DFT results

- BiS₂Tl in R3̄m, at a pressure of 6 GPa: LAK volume 26.0 Å³ per atom [measured: BiS2Tl (R-3m) at ambient pressure: volume 26.59 Å³/atom (295 K, diffraction)]
- ZnCd3Te4 in P-43m: PBEsol volume 32.6 Å³ per atom
- La₄P₃Se in Pm3̄m: PBEsol volume 26.8 Å³ per atom
- AgNi₂Sn in Fm3̄m: vdW-DF-cx volume 14.5 Å³ per atom